Task: estimate the DFT-HSE06 result for Ni3Sn (I4/mmm).
Answer: calculated band gap 0.00 eV
In the lab, Ni3Sn (P63/mmc) shows a band gap of 0 eV (metallic, no gap).

Q: What does MS2 give for rhombohedral Na4ZnAs2 (R-3m, no. 166)?
A: The calculated band gap is 0.90 eV.

Q: What does r²SCAN0 give for monoclinic CdIn2GeSbAs3 (Cm, no. 8) (remark: doubtful)?
A: The calculated band gap is 0.96 eV.

Task: estimate the HISS+SOC result for rhombohedral SrCuGe2 (R-3m, no. 166).
Answer: calculated band gap 0.00 eV

Task: estimate the DFT-HSE06 result for orthorhombic NaCu2PSe2S2 (Fmm2, no. 42).
Answer: calculated band gap 2.50 eV

Task: estimate the r²SCAN+SOC result for tetragonal La2SrIn (P4/mmm, no. 123).
Answer: calculated band gap 0.00 eV

Q: What does DFT-HSE06 give for monoclinic SrMoO4 (C2/c, no. 15) (on the lattice of HgMoO4)?
A: The calculated band gap is 4.47 eV.

Q: What does DFT-HSE06 give for tetragonal MgPtPd2 (P4/mmm, no. 123)?
A: The calculated band gap is 0.00 eV.

Task: estimate the GW (G0W0 from HSE06) result for MgCu2GeSe4 (I-42m) (+1.5% uniaxial strain along [001]).
Answer: calculated band gap 1.25 eV

Q: What does HSE12 give for hexagonal LiO (P-62m, no. 189)?
A: The calculated band gap is 4.87 eV.
Experiment gives LiO (P63/mmc) an optical gap of 3.0 eV (powder, 295 K, UV/Vis diffuse reflectance).

Task: estimate the HSE06+D3(BJ) result for AsSb3Se4Te2 (Pm).
Answer: calculated band gap 0.35 eV

Q: What does WC give for SrO3 (Aea2)?
A: The calculated band gap is 2.08 eV.

Q: What does DFT-HSE06 give for CoSb2-type IrN2 (-1.5% uniaxial strain along [100])?
A: The calculated band gap is 1.16 eV.

Q: What does DSH give for tetragonal K2AgSbO4 (I-4, no. 82)?
A: The calculated band gap is 4.30 eV.

Task: estimate the DFT-HSE06 result for monoclinic CsRbOsO2F4 (Cm, no. 8).
Answer: calculated band gap 3.18 eV

Q: What does PBEsol+D3(BJ) give for SbGa3N2As2 (P3m1)?
A: The calculated band gap is 0.00 eV.

Task: estimate the DFT (LDA) result for hexagonal Rb2Ag2SeTe (P-6m2, no. 187) (on the lattice of K2Ag2SeTe).
Answer: calculated band gap 0.21 eV

Q: What does DFT-HSE06 give for tetragonal KCd2InSe4 (I-42m, no. 121) (+3% biaxial strain in the (001) plane) (remark: doubtful: it relaxed to a cell whose proportions differ from the given one's by over 8%)?
A: The calculated band gap is 1.47 eV.

Task: estimate the PBEsol+DMFT result for Fe2CoGe (C2/m).
Answer: calculated band gap 0.00 eV

Q: What does RS-DDH give for MgSbAs (Pna21)?
A: The calculated band gap is 1.15 eV.

Task: estimate the DFT-HSE06 result for monoclinic Co2NiSi3P6 (C2, no. 5) (+2.4% biaxial strain in the (010) plane) (remark: doubtful).
Answer: calculated band gap 0.32 eV

Q: What does DFT-HSE06 give for orthorhombic B2NP (Pmn2_1, no. 31)?
A: The calculated band gap is 1.27 eV.

Q: What does r²SCANh give for trigonal CdZn5Te6 (P3m1, no. 156)?
A: The calculated band gap is 2.01 eV.

Task: estimate the DFT-HSE06 result for tetragonal Y2RhNi (P4/mmm, no. 123).
Answer: calculated band gap 0.00 eV